First-principles data

vanadium tungsten phosphide (V2WP3) in P-62c, hexagonal was studied in LAK, where its average volume per atom equals 14.0 Å3/atom.

Within GFN1-xTB (tight binding), ordered In0.75Ga0.125Al0.125N in P3m1, trigonal (+1.5% biaxial strain in the (0001) plane) is found to have an average volume per atom of 16.3 Å3/atom.

Within r²SCAN, Ge3As4 in I-43d, cubic is found to have an average volume per atom of 23.2 Å3/atom.

barium titanium tin oxide (BaTi2SnO6) in Fm-3m, cubic was studied in MACE-MPA-0 (machine-learned potential), where its average volume per atom equals 12.7 Å3/atom.

Within PBEsol, Ga4PAsSb2 in Pm (-2.4% uniaxial strain along [100]) is found to have an average volume per atom of 24.8 Å3/atom.

Within PBE, the Zn-Pb compound ZnPb in R-3m, rhombohedral is found to have an average volume per atom of 25.0 Å3/atom.

Within PBE, hafnium tungsten nitride (HfWN) in Cmmm, orthorhombic is found to have an average volume per atom of 13.9 Å3/atom.

In experiments on PbSe (Fm-3m), the volume is 28.71 Å³/atom (diffraction). rock-salt PbSe in Fm-3m was studied in PBE, where its average volume per atom equals 30.1 Å3/atom.

CuCoPtNi in Pmmm (+1.5% biaxial strain in the (100) plane) was studied in EAM (force field), where its average volume per atom equals 11.8 Å3/atom.

Within PBEsol, ScVAlC in P-6m2 (-1% uniaxial strain along [11-20]) is found to have an average volume per atom of 13.8 Å3/atom.

Experimentally, V2Ta (Fd-3m) has a volume of 15.29 Å³/atom (diffraction). C15 V2Ta was studied in MACE-MPA-0 (machine-learned potential), where its average volume per atom equals 15.1 Å3/atom.

HfSnO4 in P-4m2 was studied in MACE-MPA-0 (machine-learned potential), where its average volume per atom equals 11.5 Å3/atom.

Within RPBE, B13Si2 in R-3m, rhombohedral is found to have an average volume per atom of 9.2 Å3/atom.

In experiments on HfSiO4 (I41/amd) at ambient pressure, the volume is 10.73 Å³/atom (diffraction). Within PET-MAD-S 1.6 (machine-learned potential), HfSiO4 in C2, monoclinic (at 4 GPa) is found to have an average volume per atom of 13.9 Å3/atom.

ordered Ta0.5Nb0.5P in Imm2, orthorhombic (Imm2 order with 33% unlike pairs) was studied in PET-OMAD-S (machine-learned potential), where its average volume per atom equals 15.5 Å3/atom.

Within PBE, GeBiInTe4 in I-4m2, tetragonal (at 8 GPa) is found to have an average volume per atom of 28.3 Å3/atom.

Within MACE-MPA-0 (machine-learned potential), double perovskite OsCdBa2O6 is found to have an average volume per atom of 15.2 Å3/atom.

ordered Sn0.2Si0.8 in R-3m, rhombohedral was studied in GFN1-xTB (tight binding), where its average volume per atom equals 23.7 Å3/atom.

Within PBE, ordered SnSe0.5Te0.5 in R-3m, rhombohedral is found to have an average volume per atom of 30.7 Å3/atom.

ordered WSe0.5Te1.5 in P3m1, trigonal was studied in rev-vdW-DF2, where its average volume per atom equals 24.2 Å3/atom.

Within MACE-MPA-0 (machine-learned potential), tantalum niobium oxide (TaNbO5) in Pmn21, orthorhombic (+0.5% uniaxial strain along [010]) is found to have an average volume per atom of 14.5 Å3/atom.

As measured, V (Im-3m) has a volume of 13.85 Å³/atom (300 K, diffraction). Within SCAN, V in Im-3m is found to have an average volume per atom of 13.2 Å3/atom.

Pb6S3Se2Te in P4/mmm, tetragonal was studied in PET-OMAD-S (machine-learned potential), where its average volume per atom equals 28.1 Å3/atom.

SnZrSrBaO6 in F-43m, cubic was studied in rVV10, where its average volume per atom equals 14.6 Å3/atom.

Within r²SCAN+rVV10, half-Heusler CoTiAs (at 2.5 GPa) is found to have an average volume per atom of 14.1 Å3/atom.

Within PBEsol, sodium lanthanum titanium oxide (NaLaTi2O6) in Amm2, orthorhombic (+1.2% biaxial strain in the (010) plane) is found to have an average volume per atom of 11.7 Å3/atom.

the Co-Ag-Cu compound CoAgCu6 in P4/mmm, tetragonal (-3% biaxial strain in the (001) plane) was studied in EAM (force field), where its average volume per atom equals 12.4 Å3/atom.

Within PBE+U, CrMg2NO6 in Cmcm, orthorhombic is found to have an average volume per atom of 11.6 Å3/atom.

Within PBE+D3, Ga2NAs in P3m1, trigonal (+1% biaxial strain in the (10-10) plane) is found to have an average volume per atom of 17.3 Å3/atom.

ordered CdS0.75Se0.25 in P-43m, cubic (+2% uniaxial strain along [110]) was studied in Stillinger-Weber (force field), where its average volume per atom equals 25.8 Å3/atom.

Measurements on TiO2 (I41/amd) find a volume of 12.01 Å³/atom (diffraction). Within PBEsol, anatase (TiO2) (started as C2/c) is found to have an average volume per atom of 11.3 Å3/atom.

P4As in I4/mmm was studied in PBE, where its average volume per atom equals 17.9 Å3/atom.